DFT results

Ga2Al2N3P (P3m1) (+1.6% biaxial strain in the (0001) plane) was studied in HSE, where its minimum optical phonon frequency ω_min at the Γ point (imaginary modes negative) equals 79.55 cm-1.
Within HSE, CdBe3S3Se (Pmm2) (-3% [100] uniaxial strain) is found to have a theoretical band gap of 3.34 eV.
Within GGA-PBEsol, Li2SrPbP2 (P-3m1) is found to have an imaginary refractive index (193 nm) of 1.890.
Within GGA-PBEsol, zinc-blende GaSb (F-43m) (-3% biaxial strain in the (110) plane) is found to have a minimum optical phonon frequency ω_min at the Γ point (imaginary modes negative) of 225.9 cm-1, an average lattice thermal conductivity at 300 K of 29.86 W m-1 K-1 and a mean phonon thermal conductivity κ_ph at 300 K, excluding phonon-isotope scattering of 30.75 W m-1 K-1. When unstrained GaSb (zincblende, F-43m) is measured, the thermal conductivity is 0.35 W/(cm K) (300 K).
Na2RuZnC6N6 (Fm-3m) was studied in MACE-MPA-0 (machine-learned potential), where its formation energy equals -0.06 eV atom⁻¹.
Ag5Li (Pmmm) was studied in MACE-MPA-0 (machine-learned potential), where its formation energy equals -0.08 eV atom⁻¹.
cinnabar (HgS) (-1.6% biaxial strain parallel to (11-20)) was studied in rVV10, where its volume equals 24.6 Å3/atom. Measurements on unstrained HgS (P3221) find a volume of 23.55 Å³/atom (diffraction).
Within r²SCAN, Rb2BaThSe4 (P2/m) is found to have a minimum optical phonon frequency ω_min at the Γ point (imaginary modes negative) of 44.62 cm-1, a ⟨ε_∞⟩ of 4.440 and a n_∞ (orientational average) of 2.107.
Within SOGGA, MgLa2 (P4/mmm) is found to have a volume of 31.0 Å3/atom.
BaZnS2O8 (R-3) was studied in r²SCAN+D4 (remark: doubtful), where its directionally averaged hole effective mass (harmonic mean) equals 2.994 m₀.
Within HSEsol, BaMnWO6 (P312) (under uniaxial strain of +2% in the [11-20] direction, other dimensions fixed) is found to have a theoretical band gap of 3.52 eV.
Within WC, Hf4GaAlN2 (P-6m2) is found to have a volume of 15.4 Å3/atom.
Within r²SCAN, Zn5Ag (P4/mmm) is found to have a volume of 14.7 Å3/atom.
PtPdTe3S (P3m1) was studied in LDA, where its density of states within about 0.2 eV of the Fermi energy equals 0.516 states/eV per atom.
Within PET-MAD-S 1.6 (machine-learned potential), CaLa2Cu (P4mm) is found to have a C44 of 18.97 GPa, a Poisson's ratio (Hill) of 0.297, a longitudinal wave velocity of the polycrystalline aggregate of 2.972 km/s, a S-wave velocity of the polycrystalline material of 1.597 km/s and a Θ_D (elastic) of 170.6 K.
ScInPbBr6 (P312) was studied in GGA-PBEsol, where its directionally averaged hole effective mass (harmonic mean) equals 1.457 m₀, its polycrystalline shear modulus in the Voigt-Reuss-Hill approximation equals 4.88 GPa, its Young's modulus (Voigt–Reuss–Hill average) equals 13.31 GPa, its C11 equals 30.15 GPa and its C12 equals 21.53 GPa.
Within GGA-PBEsol, Na2CuAsS4 (I-42m) is found to have a theoretical direct gap E_g,dir of 0.670 eV.
Within r²SCAN, BaMgOPo (P6_3mc) (+3% biaxial strain parallel to (0001)) is found to have a theoretical band gap of 2.45 eV.
In4AlSb5 (R3m) was studied in BEEF-vdW, where its formation energy equals -0.10 eV atom⁻¹.
InCrO2 (R-3m) (+1.5% biaxial strain parallel to (11-20)) was studied in HLE17, where its net spin moment equals 0.76 μ_B/atom.
CaCo2O6 (P-31m) (+1.5% [11-20] uniaxial strain) was studied in GGA-PBEsol, where its theoretical band gap equals 0.00 eV.
CuGaSeTe (I2_12_12_1) was studied in GGA-PBEsol, where its highest Γ-point phonon frequency of the simulation cell equals 221.1 cm-1.
Cs2AlH5 (P4/mmm) was studied in r²SCAN (remark: without LO-TO splitting), where its highest Γ-point phonon frequency equals 1510 cm-1.
Within PET-OMAD-S (machine-learned potential), ordered Ta0.5Nb0.5 (Cmmm) (remark: without LO-TO splitting) is found to have a highest Γ-point phonon frequency of 172 cm-1.